Simulation summary

With r²SCAN+U+rVV10 shifted to the HSE06 gap, we obtain for FeI3Br4 (space group Imm2) a zero-frequency electronic refractive index of 2.26, an ion-clamped dielectric constant of 5.09, a RI at 589 nm of 2.72, a long-wavelength Δn of 0.576, a birefringence value (Δn) at λ = 589 nm of 1.010 and a lowest photon energy with direct absorption coefficient α_dir ≥ 1 μm⁻¹ of 2.03 eV. Calculations on HfNi3Zn9 (space group C2/m) with r2SCAN yield a mean Bader charge on hafnium atoms of 1.60 e, a mean Bader charge on nickel atoms of -0.45 e and a mean Bader charge on zinc atoms of -0.03 e. Calculations on Y5Co2Ge (space group I4/mcm) with r2SCAN yield a maximum integrated spin magnetization within an atomic sphere of 1.38 Bohr magnetons and a min E(other magnetic orders) − min E(altermagnetic orders) of -63 meV per magnetic atom. Calculations on epsilon-InSe (space group P-6m2) with r²SCAN + spin-orbit coupling yield a spin splitting ΔEVB of 0.00 meV and a spin-splitting energy ΔE (CB) of 0.00 meV. Calculations on NbVMn (space group Imma) with r2SCAN yield a density of electronic states at εF of 0.60 per eV per atom. Calculations on ZrPd9Bi2 (space group P4/mmm) with r2SCAN yield a heat of formation of -0.42 eV atom⁻¹. Calculations on AgIn2Te4 (space group I-4) with r²SCAN+rVV10 yield a heat of formation of -0.28 eV atom⁻¹. With HSE06, we obtain for C20H17GeN (space group P-1) a computed band gap of 4.93 eV. Calculations on YBi(PO4)2 (space group I-4m2) with r2SCAN yield a cell volume per atom of 12.5 A^3/atom. With r²SCAN + spin-orbit coupling, we obtain for C17H12MnNO4 (space group P-1) an electronic band gap at the r2SCAN+SOC level of 2.43 eV. Calculations on MgAg5Ga6 (space group C2/m) with r2SCAN yield a mean Bader charge on magnesium atoms of 1.57 e, a mean Bader charge on silver atoms of -0.26 e and a mean Bader charge on gallium atoms of -0.05 e. Calculations on lithium cuprate (space group Immm) with r²SCAN+U yield a magnetization M of 0.00 μB/atom. Experimentally, it has a saturation moment per atom of 0.198 μB (single crystal, in a saturating field, 1.45 K, pulsed-field magnetization to 60 T). Calculations on Na3Ca2TeO6 (space group C2/m) with r2SCAN yield a magnetization of 0.065 T and a P(EF) of 64 %. Calculations on KTl2PuBr6 (space group P2_1/c) with r²SCAN+U yield a heat of formation of -1.60 eV atom⁻¹. With r²SCAN+rVV10, we obtain for TlSrSeI (space group R3m) a nearest-neighbour Sr–Se distance of 3.05 Å, a nearest-neighbour Tl–Se distance of 3.18 Å and a nearest-neighbour Sr–I distance of 3.33 Å. With r2SCAN, we obtain for yttrium oxysulfate (space group C2/c) a mh* along b of 1.5 mₑ and a m*h,∥c of 2.1 mₑ. Calculations on ErMn6Ge6 (space group P6/mmm) with r2SCAN (remark: 4f moments left out) yield a d(log moment)/d(log volume) of 1.01 and a bulk modulus of 135 GPa. Calculations on Rb2WBr6 (space group C2/m) with r²SCAN+U+rVV10 yield a Weiss constant θ of -9.2 K. With r²SCAN+rVV10, we obtain for Tc3Se4Cl (space group P-1) an average Bader volume of Tc of 13.3 Å³, an average Bader volume of Se of 26.6 Å³ and an average Bader volume of Cl of 28.9 Å³. With r²SCAN+U, we obtain for NiV2O6 (space group P42/mnm) an average Bader volume of Ni of 8.3 Å³, an average Bader volume of V of 6.1 Å³ and an average Bader volume of O of 11.3 Å³. Calculations on HfPt5Al (space group P4/mmm) with r2SCAN yield a cell volume per atom of 16.1 A^3/atom. Calculations on BaAl2Se4 (space group I4/m) with r²SCAN+rVV10 yield an average Bader volume of Ba of 30.3 Å³, an average Bader volume of Al of 5.8 Å³ and an average Bader volume of Se of 38.1 Å³. With r2SCAN, we obtain for ScZrZn4 (space group Immm) an EFG Vzz (Sc) of -4.56 ×10²¹ V/m², a ηQ(Sc) of 0.23, an abs(CQ) for Sc of 24.3 MHz, a highest NQR transition frequency for Sc of 5.17 MHz, an EFG Vzz (Zr) of -5.72 ×10²¹ V/m² and a ηQ(Zr) of 0.24. With HSE06, we obtain for C16H14F2O3S (space group P1) a computed minimum direct band gap of 4.00 eV and a computed electronic band gap Eg with SOC included of 3.97 eV.